Calculated properties

compound, space group, system, measured, functional, calculated band-gap energy [eV]
tetragonal Ga5N4As, No. 119, -, -, DFT-PBEsol, 0.00
SbGaO3, Pcca, -, -, N12-SX, 2.97
orthorhombic TiVGe4, No. 22, -, -, hybrid DFT (HSE06), 0.00
cubic YOF, F-43m, -, YOF (R-3m): band gap = 7.2 eV (powder), DFT (LDA), 5.64
SrS3, Aea2, -, -, DD-RSH-CAM, 2.69
rhombohedral InGa3Al3N7, No. 160, -, -, DFT-PBEsol, 0.93
K2TaSCl5, I4mm, on the lattice of Rb2TaSCl5, -, TPSS, 2.36
orthorhombic Bi2GeO5, No. 36, -, "Bi2GeO5 (orthorhombic, Cmc21): optical gap = 3.35 eV (powder, nanostructure, from absorption edge near 370 nm, nanosheet microflowers, UV-vis diffuse reflectance)", TM, 2.55
triclinic SrAu2SiSSe3, No. 1, using the SrAg2SiSSe3 cell parameters, -, DFT-PBEsol, 0.00
tetragonal Na2MnSnS4, No. 82, -, "NaSn0.5Mn0.5S2 (alloy, trigonal, R-3m): band gap = 0.7 eV", DFT (r2SCAN), 2.08
cubic Rh3In, No. 221, -, -, hybrid DFT (HSE06), 0.00
tetragonal GaAsS4, No. 82, under 4.5 GPa pressure, -, r2SCAN0, 3.25
trigonal MoTaNb2C2, No. 156, -, -, WC, 0.00
rhombohedral calcium metaplumbate (CaPbO3), No. 148, using the CaSnO3 cell parameters, -, hybrid DFT (HSE06), 3.44
tetragonal indium(II) oxide (InO), No. 139, under biaxial strain of -1% in the (001) plane, -, r2SCANh, 1.80
orthorhombic Zr3Sb, No. 59, -, -, TM, 0.00
rhombohedral RbSnSb, No. 160, using the RbSnAs cell parameters, -, DFT (r2SCAN), 0.79
Ba2CaZnO4, Cmmm, -, -, DFT (r2SCAN), 1.46
monoclinic ordered YTlTe0.5S1.5, No. 8, -, -, DFT (LDA), 1.32
tetragonal Pt4ZnGe2, No. 123, -, -, HSE03+SOC, 0.00
trigonal Y3PSe2, No. 164, using the Y3PS2 cell parameters, -, DFT (LDA), 0.00
monoclinic BiSbTe5, No. 8, -, -, evGW0@r2SCAN, 0.72
cubic calcium hexafluoroplumbate(IV) (CaPbF6), No. 225, -, -, DFT-PBEsol, 3.70
YLuSi2O7, C2, -, -, hybrid DFT (HSE06), 6.57